According to r²SCAN, Ta2W3Zr (space group #123) (lattice fixed to that of ZrTa2Nb3) has a phonon-limited in-plane resistivity ρ_ab at 300 K of 16.57 μΩ-cm, a ρ_ph(300 K) along c of 46.78 μΩ-cm, an electron-phonon coupling parameter of 0.715 and a mean free path of electrons at 300 K of 4.086 nm.

According to BEEF-vdW, Al4HfTiO10 (space group Amm2) has an atomic volume of 11 Å^3/atom.

At the HSE06 level, NTa2 (space group #194) shows a N(E) within ~0.2 eV of E_F of 0.414 states/eV per atom.

At the MACE-MPA-0+D3(BJ) (machine-learned potential) level, Zn2Cd2SeTe3 (space group Amm2) shows an atomic volume of 30 Å^3/atom.

At the PBEsol level, LuNaS2 (space group #166) shows a static dielectric constant of 13.

According to M05-2X, alpha-AgGaO2 (+3% uniaxial deformation along [1-100]) has a calculated E_g of 5.7 eV. In the lab, unstrained AgGaO2 (R-3m) shows an optical gap of 2.4 eV (powder, optical onset).

At the PET-MAD-S 1.6 (machine-learned potential) level, AsB4N2P (space group #156) ([11-20]–[0001] shear strain: +1.5%) (remark: without LO-TO splitting) shows a highest phonon wavenumber at q = 0 (without LO–TO splitting) of 1007 cm^-1.

According to PBEsol+DMFT, hexagonal Mn3Sn (space group P63/mmc) has a largest screened d-shell local moment in the paramagnetic phase of 3.470 μ_B and a max. d-shell μ_inst of 3.632 μ_B.

At the HSEsol level, Al3Cu3NbTa (space group #99) shows an incompressibility of 150 GPa.

According to LDA, 1T-S2Ti has a N(E) within ~0.4 eV of E_F of 0.273 states/eV per atom and a maximum phonon frequency at Γ (simulation cell) of 394.4 cm^-1.

At the LAK level, HfVSe2Te2 (space group P2/m) shows a total magnetic moment per atom of 0.2 μB per atom.

At the r²SCAN level, Tl2SBr2Cl4 (space group I4/mmm) shows an atomic volume of 28 Å^3/atom.

At the HISS level, NiS (space group #225) shows a calculated E_g of 0.0 eV. Measurements on NiS (hexagonal NiAs-type, low-temperature phase, P63/mmc) find a band gap of 0.15 eV (single crystal, optical reflectivity).

At the r2SCAN+D3(BJ) level, KGeO6I (space group P312) (remark: doubtful) shows a m_h* (harmonic average over directions) of 4.789 mₑ.

According to PBEsol, LuN3W (space group #6) has a shear sound speed (polycrystalline) of 2.400 km s⁻¹ and a θ_D from the mean sound velocity of 329.7 K.

At the HSE06 level, Al2CdZn2 (space group #139) shows a calculated E_g of 0.0 eV.

According to r2SCAN+rVV10+SOC, GeSc2Te4 (space group #160) has a formation energy from the elements of -1.0 eV per atom.

According to HSE06, AgAu2Cs4Cu (space group #25) has an atomic volume of 43 Å^3/atom.

According to r²SCAN, FeMn2Ni4Pt2 (space group #71) (remark: not the ground state; doubtful) has an isotropic shear modulus μ (Hill approximation) of 73.36 GPa, a Young's modulus E in the Hill approximation of 194.0 GPa, a maximum phonon frequency at Γ (simulation cell) of 279.2 cm^-1, a Poisson's ratio (Voigt–Reuss–Hill average) of 0.322, an aggregate compressional wave velocity V_P of 4.923 km s⁻¹ and a shear sound speed (polycrystalline) of 2.522 km s⁻¹.

At the r²SCAN level, BNi (space group #63) ([100]–[010] shear strain: +2.25%) shows a N(E) within ~0.2 eV of E_F of 0.269 states/eV per atom, a mean magnitude of the group velocity on the Fermi surface of 4.817 10⁵ m/s, an energy difference ΔE with respect to the unstrained lattice of 1.715 meV atom⁻¹ and a shear stress of 3.093 GPa.

According to MACE-MPA-0+D3(BJ) (machine-learned potential), rhombohedral perovskite KNbO3 has an atomic volume of 13 Å^3/atom. When KNbO3 (P4mm) is measured, the volume is 12.98 Å³/atom (diffraction).

According to LDA, HfMoS3Te (space group #156) (pressurized to 0.5 GPa) has a calculated E_g of 0.0 eV.

According to rVV10, Cl2O2S (space group #43) has an atomic volume of 21 Å^3/atom.

According to r²SCAN, CuLi2 (space group #139) (lattice fixed to that of Ag2Cu) has a N(E) within ~0.2 eV of E_F of 0.382 states/eV per atom, a mean magnitude of the group velocity on the Fermi surface of 6.952 10⁵ m/s, a directionally averaged bare plasma frequency of 6.916 eV, a free-carrier plasma energy in the ab plane of 7.357 eV, a ħω_p,c of 5.936 eV and an orientation-averaged ρλ product of 9.694 10⁻¹⁶ Ω m².

According to HSE06, ZnAlAsS (space group R3m) (+3% biaxial strain in the (10-10) plane, other dimensions held) has a calculated E_g of 1.9 eV.

According to MACE-MPA-0 (machine-learned potential), MgZnCd2Te2Se2 (space group Cm) has a shear sound speed (polycrystalline) of 1.780 km s⁻¹ and a θ_D from the mean sound velocity of 189.3 K.

At the PBEsol level, CuO (space group #131) (-1.6% uniaxial deformation along [100]) shows a N(E) within ~0.2 eV of E_F of 0.561 states/eV per atom, a mean magnitude of the group velocity on the Fermi surface of 2.960 10⁵ m/s, an energy difference ΔE with respect to the unstrained lattice of 1.565 meV atom⁻¹ and a uniaxial stress (tension positive) of -2.591 GPa.

According to r²SCAN, scheelite-type CaF4Zn has an atomic volume of 13 Å^3/atom. Measurements on it find a volume of 13.00 Å³/atom (diffraction).

At the r2SCAN+D4 level, wurtzite ZnSe (space group P63mc) (remark: without LO-TO splitting) shows a highest phonon wavenumber at q = 0 (without LO–TO splitting) of 218 cm^-1. As measured, ZnSe (zincblende, F-43m) has a highest zone-centre phonon of 207 cm⁻¹ (Raman scattering).

At the PET-OMat-S (machine-learned potential) level, AlBeInSe4 (space group #82) shows a formation energy from the elements of -0.7 eV per atom.

At the HSE06 level, WSe2 (space group R-3m) shows a calculated E_g of 0.0 eV. In the lab, WSe2 (2H, P63/mmc) shows a band gap of 1.2 eV (bulk, indirect).

According to r²SCAN, Al2In3Sb5 (space group #160) has a formation energy from the elements of -0.2 eV per atom.